We ran r2SCAN on a neutral Nb vacancy in niobium ruthenium boride Nb7Ru6B8 in Pm, #6 (Nb-rich regime) and found that its formation energy is 3.06 eV.
We ran r2SCAN on Ti4N5 in P-1 and found that its bulk modulus is 238 GPa.
When a (211)-oriented surface of intermetallic V4Mo3Tc in Pmmm, #47 is calculated with r2SCAN, the surface energy is 2.94 J/m2.
We ran HSE06 on Zr2N2Se in I4/mmm, #139 and found that its calculated least direct gap is 1.96 eV, its calculated band gap with spin-orbit coupling is 1.31 eV, its density is 6.00 g/cm³ and its energy above competing phases is 194 meV/atom.
When Ta4Si3O16 in I-43m, #217 is calculated with r2SCAN, the calculated band gap is 4.92 eV.
When the (001) surface of Zr28Ti8In9Pb4C20Bi7Te in Cm (slab: large) is calculated with the study of adsorption in BEEF-vdW (on RPBE's structures), the spread of the adsorption energy of H over BEEF-vdW's ensemble is 0.08 eV, the spread of the adsorption energy of OH over BEEF-vdW's ensemble is 0.17 eV and the spread of the adsorption energy of H less that of OH over BEEF-vdW's ensemble is 0.11 eV.
We ran HSE06 on HgTa2S4 in Pmm2 and found that its calculated band gap is 0.00 eV.
When BaV(BO3)2 in R-3, #148 is calculated with r²SCAN+U (remark: the magnetic order is undecided), the net magnetic moment is 0.10 μB/atom.
When MgBe2(PO4)2 in P-3, #147 is calculated with r2SCAN, the bulk modulus is 130 GPa.
When the barium titanium oxide Ba4Ti3O10 in Fmm2, #42 is calculated with HSE06, the calculated band gap is 3.87 eV.
We ran r2SCAN on the calcium dysprosium tantalum oxide Ca2DyTaO6 in P21/c, #14 and found that its formation energy is -3.48 eV/atom.
We ran r²SCAN+rVV10 on the magnesium ruthenium chloride Mg2RuCl6 in C2/m, #12 and found that its formation energy is -1.69 eV/atom.
We ran r2SCAN on the cerium thorium oxide CeTh7O16 in R-3m, #166 and found that its formation energy is -4.13 eV/atom.
When L21 Co2TiSi (without spin polarization) is calculated with r2SCAN, the formation energy is -0.52 eV/atom. Experiment gives Co2TiSi (Fm-3m) a formation enthalpy of -245.6 kJ/mol (powder, 298 K, high-temperature direct synthesis calorimetry).
When monoclinic bismuth titanate is calculated with G0W0 from r²SCAN (with r²SCAN's spin-orbit coupling added), the calculated least direct gap by G0W0 with spin-orbit coupling is 4.01 eV and the calculated excess of the least direct gap over the band gap by G0W0 with spin-orbit coupling is 0.11 eV.
We ran r2SCAN on CuAg5 in P4/nmm and found that its density is 10.23 g/cm³, its energy above competing phases is 26 meV/atom, its cohesive energy is 3.01 eV/atom and its states at Fermi level is 0.27 per eV per atom.